Computed values

Cs2TlBiBr6 in No. 225 by DFT (PBE) -> computed smallest direct gap 1.752 eV
LaYS3 in No. 156 by GW (G0W0@PBE) -> computed smallest direct gap 3.114 eV; vs expt.: LaYS3 (P21/m): band gap = 2.0 eV (at an unstated temperature)
marcasite-type RuSb2 by RPBE (remark: doubtful: the gap is so narrow that the bands may be crossed or inverted) -> computed smallest direct gap 0.458 eV; vs expt.: smallest direct gap = 0.79 eV (orthorhombic marcasite-type, single crystal, along c, infrared reflectivity)
chalcopyrite CuInS2 in I-42d by mBJ -> computed smallest direct gap 0.534 eV; vs expt.: band gap = 1.54 eV (chalcopyrite)
Cd2YNbO6 in No. 9 by HSE06@PBE -> computed smallest direct gap 4.260 eV
TeSe5 in No. 5, biaxially strained by +2.4% in the (001) plane by HSE06@PBE -> computed smallest direct gap 0.947 eV
CdZnSSe in No. 156, biaxially strained by +1.5% in the (0001) plane by HSE06@PBE -> computed smallest direct gap 1.681 eV; vs expt.: Cd0.5Zn0.5S0.5Se0.5 (wurtzite, P63mc): band gap = 2.45 eV (film, 300 K, optical transmission)
SnSiO4 in No. 65 by GW (G0W0@PBE) -> computed smallest direct gap 4.064 eV